First-principles data

Ti<sub>2</sub>Te<sub>3</sub> (R-3)
functional: PET-OMat-S (machine-learned potential)
average volume per atom: 25.6 Å³ per atom

C7H8Cl2O4 (C2)
functional: rVV10
remark: doubtful
harmonic mean of the directional hole effective masses: 7.020 mₑ

ScPt6Ag (P4/mmm), +1.6% biaxial strain in the (001) plane
functional: LDA
average volume per atom: 15.2 Å³ per atom

FeRh<sub>2</sub>In (P4/mmm)
functional: PET-OMat-S (machine-learned potential)
remark: without LO-TO splitting
top zone-centre optical mode: 228 cm^-1

Pb<sub>2</sub>Zn<sub>2</sub>S<sub>3</sub>Te (R3m)
functional: HSE06
theoretical direct gap E<sub>g</sub>,dir: 1.365 eV

Au<sub>5</sub>In<sub>2</sub>Sb<sub>2</sub> (P-3m1)
functional: MS-B86bl
average volume per atom: 22.2 Å³ per atom

KRb5Cu2Br4 (C2/m)
functional: PET-MAD-S 1.6 (machine-learned potential)
minimum optical phonon frequency ω<sub>min</sub> at the Γ point (imaginary modes negative): 39.75 cm^-1

ScZrTaO<sub>6</sub> (P4<sub>2</sub>nm)
functional: PBEsol
average volume per atom: 12.1 Å³ per atom

LiNbIrAl (F-43m)
functional: PET-OMat-S (machine-learned potential)
average volume per atom: 14.7 Å³ per atom

SnGeBi<sub>4</sub>Se<sub>8</sub>, atomically thin sheet
functional: r2SCAN
remark: doubtful
IP: 5.74 eV

NiPbF<sub>6</sub> (R-3)
functional: HSE06
formation energy from the elements: -2.16 eV atom⁻¹

thoreaulite (Ta<sub>2</sub>SnO<sub>6</sub>), at 20 GPa
functional: PBEsol
average volume per atom: 10.5 Å³ per atom
experiment: Ta2SnO6 (Cc) at ambient pressure: volume 12.85 Å³/atom (diffraction)